Computed values

| Crystal | Space group | Case | Theory | Calculated smallest direct gap [eV] | observed |
|---|---|---|---|---|---|
| Sc2Hf2O5Se2 | I4/mmm | - | HSE06 | 2.314 | - |
| Nb-Rh-Sn compound NbRhSn | F$\bar{4}$3m, cubic | - | r²SCAN | 1.165 | - |
| In$_{2}$Ga$_{2}$S$_{5}$Se | C2, monoclinic | under uniaxial strain of -4.5% in the [100] direction, other dimensions fixed | PBEsol+D3(BJ) | 0.370 | - |
| MgTe | P42/mnm | - | HISS | 3.656 | MgTe (F-43m): band gap 3.5 eV (quoted in the Experimental column of Table 1) |
| c-boron nitride | - | - | SCAN+rVV10 | 9.507 | BN (hexagonal (layered), P63/mmc): smallest direct gap 6.42 eV (film, 300 K, photocurrent excitation spectroscopy) |
| layered antiperovskite Li$_{7}$O$_{2}$Br$_{3}$ | I4/mmm, tetragonal | - | DD-RSH-CAM | 7.889 | - |
| RbCN | Pmmn, orthorhombic | - | PBEsol | 5.274 | - |
| Sn$_{3}$S$_{5}$Se | P31m, trigonal | biaxial ε$_{∥}$ = +1.5%, (0001) plane | HSEsol | 2.131 | - |
| aluminum tantalum niobium oxide (Al$_{2}$TaNbO$_{8}$) | Immm, orthorhombic | - | HSE06 | 3.246 | - |
| indium aluminum nitride (InAlN$_{2}$) | P3m1, trigonal | - | PBEsol+D3(BJ) | 1.048 | Al0.5In0.5N (alloy, wurtzite, P63mc): optical gap 2.56 eV (film, sputtered on sapphire, degenerate n-type 10^20-10^21 cm-3, Burstein-Moss shifted) |
| calcium strontium sulfide (CaSr$_{3}$S$_{4}$) | P4/mmm, tetragonal | - | HSE06 | 3.437 | - |
| magnesium zinc oxide (Mg$_{3}$ZnO$_{4}$) | P$\bar{6}$m2, hexagonal | +2% [11$\bar{2}$0] uniaxial strain | r2SCANh | 4.168 | - |